PBE+D3(BJ) gives hexagonal ordered W₀.₅Mo₀.₅S₂ [No. 187] (biaxially strained by +1% in the (0001) plane) a static k value of 12.4.
r²SCAN predicts that orthorhombic YSc₂In₂N₅ [No. 71] has a static k value of 47.7.
PBE gives rhombohedral PbCdSSe [No. 160] (remark: doubtful) a static k value of 16.8.
PBEsol gives CsZnF3 [Pm-3m] a static k value of 10.4.
PBE predicts that InScN2 [P3m1] has a static k value of 13.3.
PBE gives cubic perovskite BaZrO₃ (+1.6% (110) biaxial strain, out-of-plane dimension fixed) a static k value of 113.7. Measurements on unstrained BaZrO3 (Pm-3m) find a static permittivity of 40 (ceramic, at 7 GHz).
PBEsol predicts that rock-salt LiCl [No. 225] (uniaxial [001] strain of -0.8%) has a static k value of 11.2. Measurements on unstrained LiCl (Fm-3m) find a static permittivity of 11.95 (tabulated).
PBE predicts that rutile ZnF₂ [No. 136] (uniaxial [001] strain of -3%) has a static k value of 8.2.
PBEsol gives rhombohedral MgB₂HfO₆ [No. 148] a static k value of 11.6.
PBEsol gives Si2N2O [Cmc21] (-2% biaxial strain in the (001) plane) a static k value of 6.2. Experimentally, unstrained Si2N2O (Cmc21) has a static permittivity of 6.17 (dielectric measurement at 1 MHz).
PBE gives rhombohedral CaCN₂ [No. 166] (uniaxial [11-20] strain of +1.2%) a static k value of 8.4.
PBE+D3 gives rock-salt SrS [No. 225] a static k value of 11.5. In the lab, it shows a static permittivity of 9.4.
r²SCAN predicts that zinc-blende GaN has a static k value of 9.9. When GaN (F-43m) is measured, the static permittivity is 9.3 (zincblende).
PBEsol gives perovskite BaSnO₃ (starting from the P4mm structure) (remark: doubtful) a static k value of 20.8. As measured, it has a static permittivity of 18 (perovskite, 298 K).
LDA predicts that beta-PbF₂ has a static k value of 24.3. As measured, it has a static permittivity of 29.3 (cubic).
PBE predicts that Mg2SSe [P-4m2] has a static k value of 7.0.